Calculated properties

- copper gallium silicide Cu7GaSi2 (I4/mmm, #139), (1 0 0) face, 7.9 Å thick: r²SCAN computed E_gap 0.00 eV
- strontium magnesium zinc germanide SrMgZn2Ge2 (P-3m1, #164), (11-20) face, 8.6 Å thick: HSE12s computed E_gap 0.25 eV
- CsK3V4N8 (P-4m2): DD-PBE0 (remark: doubtful: differences from other cells or methods may come from unequal k-meshes, smearings or other settings) computed E_gap 0.85 eV
- La3RhPt2Sn3 intermetallic (P-62m, #189), (10-10) face, 13.1 Å thick: HSE06 computed E_gap 0.00 eV
- TaPt3Ni intermetallic (C2/c, #15): HSE06 computed E_gap 0.00 eV
- ordered MoSe0.5Te1.5 (C2/m, #12): LDA computed E_gap 0.62 eV
- (0 1 0) ordered Mg0.25Zn0.75O surface (Cmcm, #63), 7.8 Å thick: r2SCAN+rVV10 computed E_gap 0.63 eV; vs experiment: Mg0.25Zn0.75O (alloy, P63mc): band gap 3.83 eV (film, optical absorption)
- Ti3Cu intermetallic (P4/mmm, #123): HSE06 computed E_gap 0.00 eV
- TiTe2 (R-3m): HSE06+D3(BJ) computed E_gap 0.00 eV; vs experiment: TiTe2 (P-3m1): band gap 0 eV (metallic, no gap)
- barium ruthenium nitride Ba3RuN3 (P6_3/m, #176): r²SCAN computed E_gap 0.00 eV
- titanium silver telluride Ti3AgTe6 (R-3, #148), (11-20) face, 13.1 Å thick: HSEsol computed E_gap 0.00 eV
- LaFe intermetallic (R-3m, #166), (11-20) face, 7.9 Å thick: HSE06 computed E_gap 0.00 eV